Computed values

At the DFT-HSE06 level, Br2CaH2O2Pb in Cm shows a calculated band gap of 4.24 eV.
At the r²SCAN+SOC level, MoTa2W5 in Pbam shows a density of states within about 0.4 eV of the Fermi level of 0.387 states/eV per atom.
According to DFT-PBEsol, a neutral Sb-on-Rh antisite (site 2 of 2) in Rh2Sb in Pnma (24-atom cell, Rh-rich) has a defect formation energy of 3.81 eV.
At the DFT-HSE06 level, Cu2InMg(110) in Fm-3m (6.6 Å film) (remark: doubtful: it includes the strain energy of another functional's geometry) shows a surface energy of 0.94 J/m2.
At the r²SCAN+rVV10 level, Pt substituting for Cu in chalcopyrite CuBSe2 in I-42d (1 in 10) shows a calculated widest gap near the Fermi level of 0.940 eV and a calculated gap between filled and empty levels of 0.000 eV.
At the DFT-r2SCAN level, a neutral Co-site vacancy (site 3 of 4) in Co8MoNbTa2 in P3m1 (36-atom cell) shows a density of states within about 0.4 eV of the Fermi level of 1.111 states/eV per atom, a spin polarisation near the Fermi level of -23.92 % and a largest spin moment on one atom of 1.784 μB.
At the EV93 level, a neutral Y-site vacancy (14-fold site) in IrMg3Y4 in P4/mmm (32-atom cell) shows a density of states within about 0.4 eV of the Fermi level of 0.839 states/eV per atom.
At the MS1 level, a F substitutional on O (4-fold site) in magnesium pyrovanadate in C2/m (1 in 21) shows a net spin moment of the cell of 1 μB and a largest spin moment on one atom of 0.925 μB.
At the HSEsol level, AgF2Na(100) in C2/m (8.2 Å film) shows a calculated band gap of 3.63 eV.
At the SCAN+rVV10 level, a neutral O-site vacancy in AlOTi2 in P63/mmc (32-atom cell, from the pure elements) (remark: doubtful: it includes the strain energy of another functional's geometry) shows a defect formation energy of 5.75 eV.
According to optB88-vdW, GaTi3(100) in Pmmn (9.2 Å film) has a work function of 3.99 eV.
According to optB88-vdW, the (100) surface of LaTiIr2Ga in I-4m2 (8.1 Å film) has a work function of 3.32 eV.
At the PBEsol+DMFT level, neutral antisite As on the Mn sublattice in AsH2MnO5 in C2/c (36-atom cell) (remark: not the ground state) shows a largest lasting moment of a d shell in the paramagnet of 3.922 μB and a largest instantaneous moment of a d shell of 3.997 μB.
At the DFT-r2SCAN level, Co10MoSi8W in I4/mmm (remark: doubtful) shows an energy of mixing from Co5WSi4 and Co5MoSi4 in the P4/mmm structure of -0.459 meV/atom.
According to DFT-HSE06, a Ga substitutional on Zn in O3SrZn2 in Immm (1 in 18) has a calculated widest gap near the Fermi level of 2.771 eV and a calculated gap between filled and empty levels of 0.000 eV.
According to DFT (LDA), AlBiNi2Ti2 in I-42d has a mean electron mass of 0.71 m_e.
At the r²SCAN+D3(BJ) level, CuSc3 in Immm shows an energy of formation of -0.11 eV/atom.
According to OFR2, Mg8Bi in I4/mmm has a calculated band gap of 0.00 eV.
According to DFT-PBEsol, PdPt3V2 in Cmmm (remark: without LO-TO splitting) has a top optical phonon of 264 cm-1.
At the DFT (LDA) level, Au7CuPd2Sn6 in Pm (remark: doubtful: it includes the strain energy of another functional's geometry) shows an energy of formation of -0.18 eV/atom.
At the r²SCAN+D3(BJ) level, montroydite (HgO) in Pnma shows a lattice constant a of 6.640 Å, a lattice constant b of 5.531 Å and a lattice constant c of 3.540 Å. Measurements on HgO (Pnma) find a = 6.613, b = 5.521, c = 3.522 Å (diffraction, on the paper's own axes).
At the DFT (LDA) level, a neutral Mg-site vacancy (14-fold site) in Ag5Mg6Sn in C2/m (24-atom cell, from the pure elements) (remark: doubtful: it includes the strain energy of another functional's geometry) shows a defect formation energy of 1.48 eV.
At the r²SCAN+D3(BJ)-ATM level, MgN2Ti(11-20) in R-3m (4.5 Å film) shows an ionization energy of 3.93 eV.
According to HISS, B2Fe2Gd(100) in I4/mmm (3.6 Å film) has a density of states within about 0.2 eV of the Fermi level of 0.366 states/eV per atom, a spin polarisation near the Fermi level of 39.98 % and a largest spin moment on one atom of 7.002 μB.
At the WC level, Ag2Au3Sn in C2 shows a calculated band gap of 0.00 eV.
At the SCAN+rVV10 level, GaInN3Y in P21 (remark: doubtful) shows a hole mass (harmonic mean over directions) of 1.685 m_e.
At the DFT-r2SCAN level, a neutral Te-site vacancy (site 5 of 6) in Cd2MgTe3 in Cm (36-atom cell, from the pure elements) shows a defect formation energy of 3.13 eV.
At the LDA+SOC level, a (0001) film of Fe (about 8 Å thick, with Ag for the outermost Fe) shows a work function of 5.16 eV.
According to DFT-r2SCAN, Ga2PtY2(010) in C2/m (4.3 Å film) has a calculated band gap of 0.00 eV.
According to DFT-PBEsol, CsNbTe4Tl2 in I-42m has a hole mass (harmonic mean over directions) of 0.450 m_e, a shear modulus (Hill average) of 5.93 GPa, a Young's modulus (Hill average) of 15.88 GPa, an elastic constant C11 of 41.82 GPa and an elastic constant C12 of 9.79 GPa.
At the vdW-DF2 level, Ag substituting for Ge in Y5Ge3 in P63/mcm (1 in 12) shows a density of states within about 0.4 eV of the Fermi level of 0.725 states/eV per atom.
At the r²SCAN+SOC level, PtRhW(110) in Imm2 (8.9 Å film) shows a density of states within about 0.2 eV of the Fermi level of 0.872 states/eV per atom.